Task: estimate the GGA-PBEsol result for Al3PAsSb (P3m1, #156) (in the unit cell of Ga3PAsSb).
Answer: K_0 72 GPa

In the lab, MgEr (Pm-3m) shows a volume of 26.49 Å³/atom (diffraction).
Task: estimate the PET-OMat-S (machine-learned potential) result for B2 MgEr.
Answer: mean atomic volume 26.5 A^3/atom

Q: What does GGA-PBEsol give for MnMg3SeTe3 (Amm2, #38) (pressure: 4 GPa)?
A: The mean atomic volume is 28.2 A^3/atom.

Task: estimate the GGA-PBE result for HfSeTe (P3m1) (remark: doubtful: it includes the strain energy of another functional's geometry).
Answer: formation energy from the elements -1.06 eV per atom

Q: What does r²SCAN give for Co3Zn2O8 (P6_3mc, #186) (+1% (0001) biaxial strain)?
A: The strain along the (0001) plane normal is -1.062 %.

Task: estimate the GW (G0W0@PBE) result for Al2SeS (R3m, #160).
Answer: calculated electronic band gap 2.18 eV

Q: What does r²SCAN give for SbGa5As6 (P31m)?
A: The electronic DOS in a window of about ±0.4 eV centered on the Fermi energy is 0.159 states/eV per atom.

Experiment gives Sb2O5 (phase not stated) a band gap of 3.0 eV (anodic passive film on the metal).
Task: estimate the r²SCAN result for Sb2O5 (P21/c) (+0.8% biaxial strain in the (100) plane) (remark: doubtful).
Answer: calculated electronic band gap 0.98 eV